Crystal & Space group & System & Theory & Remark & Result & experiment \\
\hline
pyrophyllite dehydroxylate (Al2Si4O11) & - & +0.75% equibiaxial strain in (001) & r²SCAN+D3(BJ) & - & d_max from O to its first coordination shell 1.944 Å; strain along the (001) plane normal -0.060 % & - \\
monoclinic CsTlCu2Br2Cl2 & C2 & - & r2SCAN & - & hole eff. mass (directional harmonic avg.) 2.516 mₑ; Γ-point frequency of the computational cell's topmost phonon branch 379.3 cm-1; CsTlCu2Cl4–CsTlCu2Br4 mixing energy (I222 endmembers as reference) 2.8 meV atom⁻¹ & - \\
cubic VRhCo4 & F-43m & - & r2SCAN & doubtful & lowest zone-center optical phonon frequency (negative if imaginary) 128.5 cm-1 & - \\
C15 TiCo2 & - & - & HSE06 & - & near-Fermi-level density of states (DOS, window half-width ≈ 0.2 eV) 1.004 states/eV per atom & - \\
monoclinic TaNbMo2 & C2/m & - & AM05 & - & near-Fermi-level density of states (DOS, window half-width ≈ 0.2 eV) 0.669 states/eV per atom; average band velocity magnitude at EF 6.736 10⁵ m/s & - \\
orthorhombic Ga3AlP3N & Pmm2 & - & HSE06 & - & V/N 17.5 Å³ per atom & - \\
orthorhombic LaGeN2F & Cmcm & - & PET-OMat-S (machine-learned potential) & - & lowest zone-center optical phonon frequency (negative if imaginary) 63.74 cm-1 & - \\
monoclinic ZrPtSTeSe2 & Cm & - & rVV10 & - & formation energy per atom -0.75 eV per atom & - \\
tetragonal MgNb2Ru3 & P4/mmm & - & PBEsol & - & c44 82.38 GPa; isotropic Poisson ratio (VRH) 0.283; longitudinal wave velocity of the polycrystalline aggregate 5.766 km s⁻¹; transverse wave speed cT in a polycrystalline solid 3.172 km s⁻¹; θD from elastic constants 423.4 K & - \\
Al2Ga2P3As & Fmm2 & - & GAM & - & Γ-point frequency of the computational cell's topmost phonon branch 418.1 cm-1 & - \\
cubic PdSn2 & Fm-3m & - & PBEsol+DMFT & - & largest long-lived d-shell local moment in the paramagnetic state 0.000 μ_B; largest instantaneous d-shell moment m_inst 0.710 μ_B; quasiparticle mass renormalisation 1.006 & - \\
BiSb3Te6 & Pm & - & rVV10 & - & G_VRH 19.92 GPa; polycrystalline Young's modulus (Hill) 50.02 GPa; isotropic Poisson ratio (VRH) 0.255 & Bi0.5Sb1.5Te3 (alloy, R-3m): shear modulus = 21.1 GPa (initial sample before powdering, 4 mass% excess Te, ultrasonic), Young's modulus = 44 GPa (polycrystal, zone melted, normal to growth direction, PEM), Poisson's ratio = 0.28 (polycrystal, melt spun, plasma activated sintered) \\
BaAl3Si & I4mm & - & rev-vdW-DF2 & - & near-Fermi-level density of states (DOS, window half-width ≈ 0.2 eV) 0.329 states/eV per atom & - \\
monoclinic SbTe5 & P2/m & - & LDA & - & formation energy per atom -0.02 eV per atom & - \\
Ba3SrTa2O9 & P-3m1 & +1.2% biaxial strain in the (10-10) plane & HSE06 & - & V/N 15.8 Å³ per atom & unstrained Ba3SrTa2O9 (P63/mmc): volume = 16.34 Å³/atom (diffraction) \\
orthorhombic BaSrMg3O5 & Imm2 & - & LDA & doubtful: it includes the strain energy of another functional's geometry & formation energy per atom -2.92 eV per atom & - \\
cubic HfPdNiAl & F-43m & - & PBEsol & - & bulk modulus K 172 GPa & - \\
trigonal Sc2InGaN4 & P3m1 & uniaxially strained by +1.6% along [0001], zero transverse strain & r2SCAN & - & calculated minimum direct band gap 1.667 eV & - \\
hexagonal LaTeF & P-6m2 & - & PBEsol & - & c13 39.76 GPa; c33 123.8 GPa; c44 42.45 GPa; isotropic Poisson ratio (VRH) 0.274; longitudinal wave velocity of the polycrystalline aggregate 4.399 km s⁻¹; transverse wave speed cT in a polycrystalline solid 2.453 km s⁻¹ & - \\
hcp platinum & P63/mmc & - & EAM (force field) & - & lowest zone-center optical phonon frequency (negative if imaginary) 63.60 cm-1 & - \\
MoP2 & Cmc21 & -0.5% uniaxial strain along [100] & r²SCAN-L & - & V/N 14.9 Å³ per atom & - \\
Mg4SSeTe2 & Cm & - & HSE06 & - & lowest zone-center optical phonon frequency (negative if imaginary) 51.05 cm-1 & - \\
orthorhombic TaNb2Cr2Mo & Cmmm & -1.2% equibiaxial strain in (010) & PBEsol & - & V/N 14.9 Å³ per atom & - \\
monoclinic SnGe & C2/m & - & PET-OMat-S (machine-learned potential) & - & V/N 29.9 Å³ per atom & - \\
tetragonal ZrTiCoPd & P4mm & - & BEEF-vdW & - & near-Fermi-level density of states (DOS, window half-width ≈ 0.4 eV) 0.998 states/eV per atom & - \\
tetragonal RbMgAgTe2 & I-4m2 & - & TASK & - & conduction-band effective mass 0.26 mₑ & - \\
rhombohedral germanium carbide & R-3m & +3% equibiaxial strain in (10-10) & PET-OMat-S (machine-learned potential) & - & V/N 13.2 Å³ per atom & - \\
trigonal SnGe3 & P3m1 & - & r²SCAN+D3(BJ) & - & calculated band-gap energy 0.00 eV & - \\
tetragonal RhCd2Zn3 & P4/mmm & - & PBEsol & - & near-Fermi-level density of states (DOS, window half-width ≈ 0.4 eV) 0.329 states/eV per atom; Γ-point frequency of the computational cell's topmost phonon branch 220.8 cm-1 & - \\
orthorhombic Ba4AgAu3As2P2 & Imm2 & - & r2SCAN & - & formation energy per atom -1.02 eV per atom & - \\
rhombohedral Y2ScAlS6 & R3 & - & PBEsol & - & V/N 21.2 Å³ per atom & - \\
orthorhombic Cs3Au2I & Immm & - & HSE06 & - & calculated band-gap energy 3.25 eV & - \\